{"formula": "Al2In3P5", "sg": "R3m, #160", "case": "(11-20) surface, 4.1 Å film", "xc": "PBE", "calculated E_g (direct) [eV]": 2.132, "measured": "Al2In3P5 (alloy, P63mc): band gap 2.23 eV (nanostructure, 300 K, photoluminescence)"}
{"formula": "AuRbO2", "sg": "Cmcm, #63", "case": "(100) surface, 4.7 Å film", "xc": "PBEsol", "calculated E_g (direct) [eV]": 1.840}
{"formula": "ZnCd2S3", "sg": "C2, #5", "xc": "r2SCAN", "calculated E_g (direct) [eV]": 1.794}
{"formula": "chalcopyrite CuGaSe2", "sg": "I-42d", "case": "(110) surface, 6.0 Å film", "xc": "HSE06", "calculated E_g (direct) [eV]": 1.962, "measured": "bulk CuGaSe2 (chalcopyrite, I-42d): band gap 1.68 eV (300 K)"}
{"formula": "aluminum antimonide", "sg": "F-43m, #216", "case": "(110) surface, 17.4 Å film", "xc": "HSE06@PBE", "calculated E_g (direct) [eV]": 1.781, "measured": "bulk AlSb (sphalerite, F-43m): smallest direct gap 2.38 eV"}
{"formula": "PTeAsSe2", "sg": "Cm", "case": "sheet, 2 layers", "xc": "LDA", "calculated E_g (direct) [eV]": 0.354}
{"formula": "GaCsS2-mC16", "sg": "C2/c, #15", "case": "(001) surface, 11.1 Å film", "xc": "HSE06", "calculated E_g (direct) [eV]": 3.683}
{"formula": "TiPbCl6", "sg": "R3, #146", "case": "isolated sheet, 1 layer", "xc": "HSE03", "calculated E_g (direct) [eV]": 2.886}
{"formula": "zinc-blende gallium phosphide", "case": "(110) surface, 17.3 Å film", "xc": "PBE", "calculated E_g (direct) [eV]": 1.596, "measured": "bulk GaP (zincblende, F-43m): smallest direct gap 2.78 eV (300 K, at zone centre)"}
{"formula": "Sb2AsClBr2", "sg": "Pmn21", "xc": "HSE06@PBE", "remark": "doubtful: the cell's symmetry or starting geometry may have kept it from a lower structure", "calculated E_g (direct) [eV]": 0.556}
{"formula": "Al2CS", "sg": "P3m1", "case": "(11-20) surface, 6.9 Å film", "xc": "LDA", "calculated E_g (direct) [eV]": 1.575}
{"formula": "SnAg2BaS4", "sg": "I222, #23", "xc": "LDA", "calculated E_g (direct) [eV]": 0.859}
{"formula": "indium monosulfide", "sg": "C2/m, #12", "case": "isolated sheet, 2 layers", "xc": "r2SCAN+D4", "calculated E_g (direct) [eV]": 2.465, "measured": "bulk InS (orthorhombic, Pnnm): smallest direct gap 2.58 eV (single crystal, 10 K, optical absorption)"}
{"formula": "YbTe", "sg": "Fm-3m", "case": "(001) surface, 12.5 Å film", "xc": "HSE03", "remark": "4f levels left out", "calculated E_g (direct) [eV]": 2.103}
{"formula": "lanthanum oxyiodide", "sg": "P4/nmm, #129", "xc": "r2SCAN+rVV10", "calculated E_g (direct) [eV]": 3.759, "measured": "optical gap 4.82 eV (powder, diffuse reflectance edge)"}
{"formula": "AlInO3", "sg": "P63/mmc", "case": "(10-10) surface, 11.3 Å film", "xc": "r2SCAN", "calculated E_g (direct) [eV]": 2.015}
{"formula": "KBiS2", "sg": "R-3m", "case": "(11-20) surface, 12.3 Å film", "xc": "HSE06@PBE", "calculated E_g (direct) [eV]": 2.505, "measured": "bulk KBiS2 (alloy, Fm-3m): band gap 1.23 eV (diffuse reflectance)"}
{"formula": "GeSiO4", "sg": "Pmn21", "case": "(100) surface, 5.5 Å film", "xc": "PBE0@PBE", "calculated E_g (direct) [eV]": 5.767}
{"formula": "diphosphorus triselenide", "sg": "P2_1/c, #14", "case": "isolated sheet, 1 layer", "xc": "HSE06", "calculated E_g (direct) [eV]": 2.926}
{"formula": "monoclinic HfO2", "sg": "P21/c", "case": "(010) surface, 7.8 Å film", "xc": "HSE06@PBE", "calculated E_g (direct) [eV]": 3.396, "measured": "bulk HfO2 (monoclinic, P21/c): smallest direct gap 5.61 eV (powder, 300 K, diffuse reflectance)"}
{"formula": "zinc-blende GaN", "sg": "F-43m", "case": "(110) surface, 6.4 Å film", "xc": "HSE06@PBE", "calculated E_g (direct) [eV]": 2.901, "measured": "bulk GaN (cubic, F-43m): band gap 3.3 eV"}
{"formula": "zinc-blende indium phosphide", "sg": "F-43m, #216", "xc": "PBE+D3(BJ)", "calculated E_g (direct) [eV]": 0.442, "measured": "band gap 1.35 eV (300 K)"}
{"formula": "Y3C2I", "sg": "P-3m1", "case": "(11-20) surface, 7.5 Å film", "xc": "HSEsol", "calculated E_g (direct) [eV]": 1.128}
{"formula": "anatase-type zirconia", "case": "(110) surface, 5.6 Å film", "xc": "HSE06@PBE", "calculated E_g (direct) [eV]": 5.855, "measured": "bulk ZrO2 (monoclinic, P21/c): smallest direct gap 5.3 eV (electron energy loss spectroscopy)"}